Simulation summary

compound; space group; case; functional; result; experimental value
orthorhombic Al4Mo3NaO27Re4; #26; (210)-oriented surface; DFT (r2SCAN); work function 5.01 eV; -
tetragonal Al3Fe9S16; #115; double counting: fixed, bands: r2scan, kelvin: 600, wavelength: 5000; r²SCAN+DMFT at 600 K with no U on the anions and a fixed double counting, paramagnetic, from the conductivity under 0.5 eV; DMFT plasma frequency from the optical conductivity below 0.5 eV 2.06 eV; -
β-Ir2PrSi2; -; (103)-oriented surface; DFT (r2SCAN); work function 4.12 eV; -
rhombohedral Sb4SeTe2; #166; temperature: 300; r²SCAN+rVV10; "four-phonon contribution to the total scattering rate of heat-carrying phonons at 300 K (BTE, r2SCAN) 17.4 %; phonon mean free path at 50% cumulative lattice thermal conductivity at 300 K (BTE, r2SCAN) 9.1 nm"; -
LiFe2GaRh2O8; P212121; -; r²SCAN+U; incompressibility 185 GPa; -
tetragonal MoO2; #87; -; r²SCAN+U; "density 4.84 g cm⁻³; energy above the convex hull of competing phases 121 meV per atom"; MoO2 (P21/c): density 6.47 g/cm³ (given as specific gravity)
orthorhombic Li3O4P; #63; spin-restricted; r²SCAN+rVV10; average volume per atom 9.8 Å^3/atom; Li3O4P (Pnma): volume 9.85 Å³/atom (diffraction)
rhombohedral perovskite HgO3Ti; #161; -; G0W0@r²SCAN, before the exciton; computed fundamental gap from G0W0 without electron–hole interaction 2.63 eV; -
Ba4SbN4; C2; -; r²SCAN+rVV10; average volume per atom 26.2 Å^3/atom; -
La3Mg2N4; R-3m; -; r²SCAN+rVV10; net spin moment 0.00 μB per atom; -
trigonal AlLiN4W2; #164; -; DFT (r2SCAN); average volume per atom 9.3 Å^3/atom; -
rhombohedral AsGe2Si3; #166; -; r²SCAN+D4; "G 39 GPa; Young's modulus 94 GPa"; -